Ti2Ta3W (P-1), (010) surface / r²SCAN / work function 3.66 eV
alpha-germanium monosulfide(001) surface / r²SCAN+rVV10 / surface energy 0.36 J/m2
alpha-quartz beryllium fluoride / HSE06 / computed band gap 10.91 eV
orthorhombic Th3La3Si4(013) surface (Amm2, No. 38) / r²SCAN / surface energy 1.23 J/m2
WRu2Zn (Fm-3m), (110) surface / r²SCAN / surface energy 2.75 J/m2
CaAgF5 (P-1) / HSE06 / computed band gap 2.61 eV
orthorhombic BeSiAsP (I212121, No. 24) / r²SCAN / bulk modulus 91 GPa
hexagonal VTiGeC(0001) surface (P63mc, No. 186) / r²SCAN / surface energy 2.39 J/m2
cubic HfSr6Se8 (Fm-3m, No. 225) / r²SCAN+rVV10 / net moment 0.00 μB/atom
tetragonal Cu8Mn (I4/mmm, No. 139) / r²SCAN / largest atomic moment 3.91 μB / magnetisation 0.00 T / size of the spin polarisation at Fermi level 0.00 % / lead of parallel spins over the best other order -33 meV per magnetic atom
orthorhombic CaV2O10P2 (Fdd2, No. 43) / r²SCAN+U (remark: the magnetic order is undecided) / largest atomic moment 0.75 μB / magnetisation 0.14 T / lead of parallel spins over the best other order 0.0 meV per magnetic atom; vs lab value: ordered moment = 0.9 μB (powder, for V, 1.8 K, saturation magnetization per V)
monoclinic CuNa2F4 (P21/c, No. 14) / r²SCAN+U / volume 12.0 Å³/atom; vs lab value: volume = 12.26 Å³/atom (diffraction)
trigonal Pu2O2S (plutonium(III) oxysulfide) (P-3m1, No. 164) / r²SCAN / shear modulus 52 GPa / Young's modulus 134 GPa
tetragonal BeCaAsF (P4/nmm, No. 129) / HSE06 / computed band gap 1.82 eV
cubic Si3As4 (P-43m, No. 215) / r²SCAN / computed gap's slope with the logarithm of the volume 2.40 eV / gap's slope with pressure -36.4 meV per GPa / computed least direct gap's slope with the logarithm of the volume 1.69 eV
orthorhombic GaPdSc (Pnma, No. 62) / r²SCAN / shear modulus 36 GPa / Young's modulus 97 GPa
orthorhombic Fe5B6 (Cmmm, No. 65) / r²SCAN / density 6.60 g/cm³ / energy above competing phases 54 meV/atom / cohesive energy 5.68 eV/atom / states at Fermi level 0.47 per eV per atom
tetragonal Ta2La3N6 (I4/mmm, No. 139) / r²SCAN / shear modulus 91 GPa / Young's modulus 231 GPa
Sc5As4Te (Immm) / r²SCAN / mass that the first step takes up as H2 0.15 %
orthorhombic AlMgLa3BaO8 (Amm2, No. 38) / HSE06 / computed band gap 4.02 eV
orthorhombic Sn6Zn3Mg2 (Cmcm, No. 63) / r²SCAN / density 5.99 g/cm³ / energy above competing phases 178 meV/atom / cohesive energy 2.37 eV/atom / states at Fermi level 0.33 per eV per atom
Ti4CO5 (C2/m) / r²SCAN / volume 10.8 Å³/atom
hexagonal Al5Mn2 (P63/mmc, No. 194) / r²SCAN / energy of formation -0.23 eV/atom
L12-ordered Pt3Cr / r²SCAN / shear modulus 91 GPa / Young's modulus 242 GPa